First-principles data

## ferric titanate (P-1)
r2SCAN+U results
highest magnetic moment on any atom: 3.86 μ_B
μ_0M: 0.00 T
energetic preference for ferromagnetism over the lowest-lying alternative ordering: -164 meV per magnetic atom

## NiMgLi₃O₂F₃ (P4/nmm)
r²SCAN results
highest magnetic moment on any atom: 1.59 μ_B
energetic preference for ferromagnetism over the lowest-lying alternative ordering: -129 meV per magnetic atom

## Al₃Fe₄Ge (P4/mmm)
r²SCAN results
highest magnetic moment on any atom: 2.17 μ_B
μ_0M: 0.00 T
unsigned degree of spin polarisation at E_F: 0.00 %
energetic preference for ferromagnetism over the lowest-lying alternative ordering: -26 meV per magnetic atom

## cubic perovskite strontium manganite
r2SCAN+U results
highest magnetic moment on any atom: 2.51 μ_B
μ_0M: 0.00 T
energetic preference for ferromagnetism over the lowest-lying alternative ordering: -69 meV per magnetic atom
observed: ordered moment = 2.6 μB (cubic, for Mn, 77 K)

## Fe₄TmSi₂ (Pnnm)
r²SCAN results
remark: 4f moments left out; the magnetic order is undecided
highest magnetic moment on any atom: 2.53 μ_B
μ_0M: 1.08 T
unsigned degree of spin polarisation at E_F: 33 %
energetic preference for ferromagnetism over the lowest-lying alternative ordering: 1 meV per magnetic atom

## Sc₂Mn₅S₈ (I-4m2)
r²SCAN results
highest magnetic moment on any atom: 4.17 μ_B
μ_0M: 0.00 T
energetic preference for ferromagnetism over the lowest-lying alternative ordering: -124 meV per magnetic atom

## Mn3Fe4Co8Ga (P4/mmm)
r²SCAN results
highest magnetic moment on any atom: 3.24 μ_B
μ_0M: 2.07 T
unsigned degree of spin polarisation at E_F: 7 %
energetic preference for ferromagnetism over the lowest-lying alternative ordering: 68 meV per magnetic atom

## Mn₂AgLaSr₃O₉ (P321)
r²SCAN results
highest magnetic moment on any atom: 2.47 μ_B
μ_0M: 0.00 T
energetic preference for ferromagnetism over the lowest-lying alternative ordering: -9 meV per magnetic atom

## UCoCs₂O₆ (Immm)
r2SCAN+U results
highest magnetic moment on any atom: 2.86 μ_B
μ_0M: 0.00 T
energetic preference for ferromagnetism over the lowest-lying alternative ordering: -332 meV per magnetic atom

## Pd₃Cu₂O₅ (Cccm)
r2SCAN+U results
highest magnetic moment on any atom: 0.64 μ_B
μ_0M: 0.00 T
energetic preference for ferromagnetism over the lowest-lying alternative ordering: -34 meV per magnetic atom

## barium manganite (P6₃cm)
r²SCAN results
highest magnetic moment on any atom: 2.39 μ_B
μ_0M: 0.00 T
energetic preference for ferromagnetism over the lowest-lying alternative ordering: -153 meV per magnetic atom
observed: ordered moment = 1.31 μB (for Mn, at 1.7 K, by neutron diffraction, on a powder)

## Ir₂PtCaO₆ (Cmmm)
r²SCAN results
remark: the magnetic order is undecided
highest magnetic moment on any atom: 0.26 μ_B
μ_0M: 0.12 T
unsigned degree of spin polarisation at E_F: 1 %
energetic preference for ferromagnetism over the lowest-lying alternative ordering: 0.0 meV per magnetic atom

## TiV2O6 (Amm2)
HSEsol results
remark: the magnetic order is undecided
highest magnetic moment on any atom: 0.78 μ_B
μ_0M: 0.00 T
energetic preference for ferromagnetism over the lowest-lying alternative ordering: -1 meV per magnetic atom

## CuGe2O5 (Pmc21)
HSE06 results
highest magnetic moment on any atom: 0.77 μ_B
μ_0M: 0.00 T
energetic preference for ferromagnetism over the lowest-lying alternative ordering: -9 meV per magnetic atom

## Ni5O6 (C2/m)
r2SCAN+U results
remark: the magnetic order is undecided
highest magnetic moment on any atom: 1.67 μ_B
μ_0M: 0.00 T
unsigned degree of spin polarisation at E_F: 100 %
energetic preference for ferromagnetism over the lowest-lying alternative ordering: -15.9 meV per magnetic atom

## Ni₃Ba₄O₉ (P321)
r2SCAN+U results
remark: the magnetic order is undecided
highest magnetic moment on any atom: 1.70 μ_B
μ_0M: 0.10 T
energetic preference for ferromagnetism over the lowest-lying alternative ordering: 0.0 meV per magnetic atom